Computed values

Compound & Space group & System & Theory & Remark & Magnetic moment per atom [Bohr magnetons per atom] & measured \\
\hline
TiV$_{2}$NbO$_{8}$ & P2/m, no. 10 & - & r²SCAN & - & 0.25 & - \\
Mg$_{2}$V$_{3}$O$_{8}$ & C2/m, no. 12 & -3% biaxial strain in the (001) plane & r²SCAN & - & 0.08 & - \\
Ir$_{3}$Co & I4/mmm, no. 139 & +2% uniaxial strain along [001], other dimensions held & OFR2 & - & 0.44 & - \\
LiLa2RuO6 & P21/c & +1.2% biaxial strain in the (001) plane & PBEsol & - & 0.30 & - \\
HfTa2TiO8 & P2/m & - & WC & - & 0.11 & - \\
CrZn$_{12}$ & Im-3, no. 204 & - & LDA & not the ground state & 0.15 & - \\
Ru2RhNi2Co5 & R-3m & - & PBEsol & - & 0.95 & - \\
PbMnCdF$_{6}$ & P312, no. 149 & - & PBEsol+U & - & 0.56 & - \\
L12 Fe$_{3}$Pt & - & - & AM05 & - & 2.06 & saturation moment per atom = 2.24 μB (Cu3Au type, 0 K, ordered state) \\
CsKMoOF$_{5}$ & Imm2, no. 44 & +2% biaxial strain in the (010) plane & BEEF-vdW & - & 0.11 & - \\
MnCo2Ga3 & P4/mmm & at 12 GPa & rSCAN & - & 0.40 & - \\
Cs2KMoF6 & Fm-3m & - & DD-r2SCANH & - & 0.30 & - \\
Heusler MnFe$_{2}$Si & - & +3% biaxial strain in the (001) plane, other dimensions held & LDA+SOC & - & 0.75 & unstrained MnFe2Si (Fm-3m): saturation moment per atom = 0.4625 μB (2 K, spontaneous magnetization) \\
Mn3Au11 & C2/m & - & LDA & - & 0.87 & - \\
CrCo$_{2}$Ge & Fm-3m, no. 225 & - & MS2 & - & 1.00 & - \\
MgMnW2O8 & P2 & spins parallel & PBEsol & - & 0.42 & - \\
FeCu$_{2}$Pt$_{2}$Pd$_{4}$ & Imm2, no. 44 & - & mBEEF & - & 0.51 & - \\
chromium monosulfide & P6$_{3}$/mmc, no. 194 & +2.4% biaxial strain in the (0001) plane, other dimensions held & HSE06 & - & 0.00 & - \\
MnTe3 & P21/m & - & optB88-vdW & - & 0.58 & - \\
dimanganese trisulfide & R-3c, no. 167 & - & AM05 & - & 0.00 & - \\
AlB2-type manganese diboride & P6/mmm, no. 191 & - & LDA & not the ground state & 0.61 & saturation moment per atom = 0.0833 μB (AlB2 type, bulk magnetic measurements) \\
MnFe$_{3}$Pd$_{3}$Ni & Pmm2, no. 25 & - & PBEsol & - & 1.71 & - \\
Co7Au2 & P-31m & - & LDA & - & 1.25 & - \\
Sc$_{4}$CoCu$_{3}$ & P4/mmm, no. 123 & - & r²SCAN & doubtful & 0.07 & - \\
Co$_{3}$Pd$_{2}$Fe$_{3}$ & P3m1, no. 156 & on the lattice of Co3Pd2Ge3 & HSE06 & - & 2.05 & - \\
Be$_{5}$Fe & F-43m, no. 216 & spins ferromagnetic & PBEsol+SOC & - & 0.23 & - \\
Ni$_{5}$Co$_{2}$Ag$_{4}$ & Cm, no. 8 & - & PBEsol & - & 0.56 & - \\
IrFeBi$_{2}$O$_{8}$ & Cmmm, no. 65 & - & OFR2 & - & 0.44 & - \\
HfMnGaC & P-6m2, no. 187 & spins ferromagnetic & LDA & - & 0.23 & - \\
Cr4PdAlS8 & F-43m & spins up-up-down-down & HSE06 & - & 0.00 & - \\
Ba2 La1 O6 Ru1 & R$\bar{3}$ & +1% [0001] uniaxial strain & mBJ & - & 0.30 & - \\
LaNiO$_{6}$I & P312, no. 149 & - & BLYP & - & 0.22 & - \\